| compound | symmetry | case | functional | remark | result | experiment |
|---|---|---|---|---|---|---|
| CdPb3S3Se | R3m | - | PBEsol | - | elastic constant C13 49.82 GPa; elastic constant C33 89.86 GPa; elastic constant C44 34.56 GPa; ν_VRH 0.324; polycrystalline longitudinal sound velocity 3.568 km/s; isotropic aggregate VS 1.821 km/s | - |
| ScBC | P63/mmc | - | PBEsol | - | V/N 8.7 Å³/atom | - |
| AlIn3N4 | P-43m | +2% biaxial strain in the (001) plane, other dimensions held | PBEsol | - | calculated energy band gap 0.31 eV | - |
| YZrAl4 | F-43m | - | AM05+U | - | V/N 18.5 Å³/atom | - |
| CdZrCu4 | F-43m | - | WC | - | density of electronic states g(E) within roughly 0.2 eV on either side of the Fermi level 0.222 states/eV per atom | - |
| BaCaFeO5Sr | Imm2 | at 4 GPa | HSE06 | - | calculated energy band gap 0.00 eV | - |
| CdCu2GeSeTe3 | Cm | +1.5% biaxial strain in the (001) plane | r²SCAN | - | V/N 27.5 Å³/atom | - |
| Co4HfNbSi4 | Cmmm | +1.6% uniaxial strain along [100] | PBEsol | - | calculated energy band gap 0.00 eV | - |
| Au2PbTi3 | P4/mmm | - | HSE06 | - | calculated energy band gap 0.00 eV | - |
| Mn2O6SnZn | R3 | - | r²SCAN | - | V/N 10.8 Å³/atom | - |
| Ti2Ir | I4/mmm | - | MACE-MPA-0 (machine-learned potential) | - | Voigt–Reuss–Hill shear modulus 85.24 GPa; E_Hill 226.4 GPa; elastic constant C11 323.8 GPa; elastic constant C12 178.2 GPa; elastic constant C13 162.8 GPa; elastic constant C33 319.2 GPa | - |
| Ba2Mg2CuAg | Imma | - | PET-MAD-S 1.6 (machine-learned potential) | - | formation enthalpy -0.13 eV/atom | - |
| GeMgO3 | Pmma | - | HLE16 | - | calculated minimum vertical band gap 3.123 eV | GeMgO3 (Pbca): optical gap = 5.68 eV (polycrystal, 295 K, diffuse reflectance) |
| Co2HfSi2 | I4/mmm | +1.2% shear strain between [100] and [001] | r²SCAN | without LO-TO splitting | maximum zone-center phonon frequency (no LO-TO splitting) 536 cm-1 | - |
| Mn3Pb | Fm-3m | - | vdW-DF-cx | not the ground state | total magnetic moment per atom 2.68 μB per atom | - |
| Zr4RhCu | Cmmm | on the lattice of Ti4RhCu | r²SCAN | - | density of electronic states g(E) within roughly 0.2 eV on either side of the Fermi level 0.392 states/eV per atom | - |
| Mg2VAs3 | Cmc21 | - | HSE06 | - | CBM effective mass 0.71 mₑ | - |
| CaY2SnC | P4/mmm | - | r²SCAN | - | density 4.872 g/cm³; average nearest-neighbor distance 2.659 Å; lattice constant a 4.906 Å; c 4.936 Å; average nearest-neighbor distance at the 6-coordinate C site 2.458 Å | - |
| Ba3Bi4O9 | R32 | - | r²SCAN | - | formation enthalpy -1.91 eV/atom | - |
| CuGaSe2 | P42/m | - | r²SCAN | - | elastic constant C33 49.50 GPa; elastic constant C44 2.65 GPa; ν_VRH 0.273; polycrystalline longitudinal sound velocity 2.089 km/s; isotropic aggregate VS 1.168 km/s; elastic Debye temperature θD 128.2 K | CuGaSe2 (chalcopyrite, I-42d): Debye temperature = 275 K |
| Al2AsGa2N2P | Fmm2 | - | PBEsol | - | V/N 15.5 Å³/atom | - |
| CsLa2O4Rb | P-6m2 | - | HSE06 | - | calculated energy band gap 4.47 eV | - |
| BaIn4Sr3Zn4 | Pm | - | PET-OMAD-S (machine-learned potential) | - | Voigt–Reuss–Hill shear modulus 21.81 GPa; E_Hill 54.66 GPa; Γ-point frequency of the computational cell's topmost phonon branch 154.6 cm-1; ΔH_mix relative to BaZnIn (C2/m) and SrZnIn (C2/m) 5.667 meV per atom; ν_VRH 0.253; polycrystalline longitudinal sound velocity 3.341 km/s | - |
| Pb2Ti3O8 | C2/m | +1% biaxial strain in the (010) plane | r²SCAN | without LO-TO splitting | maximum zone-center phonon frequency (no LO-TO splitting) 679 cm-1 | - |
| InPd2Ti | Fm-3m | - | r²SCAN | - | formation enthalpy -0.63 eV/atom | - |
| Nb2ScZn6 | P6/mmm | - | PBEsol | - | V/N 15.4 Å³/atom | - |
| IO6PtRb | P312 | -0.8% biaxial strain in the (11-20) plane | PBEsol | - | static dielectric constant 7.2 | - |
| double perovskite AlO6Sr2Ta | Fm-3m | +1.2% uniaxial strain along [001] | HSE06 | - | calculated energy band gap 5.21 eV | - |
| Fe3MoSi2 | P4/mmm | -0.8% uniaxial strain along [001] | r²SCAN | - | V/N 11.0 Å³/atom | - |
| Sr3BrCl5 | Amm2 | - | PET-OMat-S (machine-learned potential) | - | lowest zone-centre optic mode frequency (negative when imaginary) 45.35 cm-1 | - |
| AgGeTi6 | P-6m2 | - | r2SCAN+SOC | doubtful: the average over energy may be far from the value at the Fermi level itself, and can even change the other way | density of electronic states g(E) within roughly 0.2 eV on either side of the Fermi level 1.048 states/eV per atom | - |
| Pt3S4Te2 | C2/m | - | rev-vdW-DF2 | - | density of electronic states g(E) within roughly 0.4 eV on either side of the Fermi level 0.204 states/eV per atom | - |